First-principles data

According to PBE, Tl2Au4Se3 (Pmmn, no. 59) has a volume of 27.5 Å³/atom.

According to r2SCAN+D4, claudetite II (diarsenic trioxide) (P21/c, no. 14) has a volume of 16.2 Å³/atom. Experimentally, it has a volume of 15.30 Å³/atom (diffraction).

According to PBE, CaFe3O5 (Cmcm, no. 63) has a volume of 10.7 Å³/atom. As measured, it has a volume of 10.62 Å³/atom (diffraction).

At the r2SCAN+rVV10 level, K4PdP2I2 (Cmcm, no. 63) shows a volume of 32.2 Å³/atom.

At the r²SCAN level, UGaAl (P6/mmm, no. 191) shows a volume of 21.3 Å³/atom.

At the r²SCAN level, Ge4P3H7 (P1, no. 1) shows a volume of 17.7 Å³/atom.

At the r2SCAN+rVV10 level, ZrNCl (zirconium chloronitride) (P213, no. 198) shows a volume of 16.0 Å³/atom. As measured, ZrNCl (R-3m) has a volume of 17.29 Å³/atom (diffraction).

At the r²SCAN level, Cu2HgS2 (Amm2, no. 38) shows a volume of 19.1 Å³/atom.

At the r²SCAN level, BaAgSn3 (I4mm) shows a volume of 29.1 Å³/atom.

According to r²SCAN, Y5Cd4 (I4/mmm, no. 139) has a volume of 27.0 Å³/atom.

According to PBE, MgCO3 (Pmmn) has a volume of 10.1 Å³/atom. As measured, MgCO3 (R-3c) has a volume of 9.29 Å³/atom (diffraction).

According to r²SCAN, NaTlSn2 (C2221, no. 20) has a volume of 31.4 Å³/atom.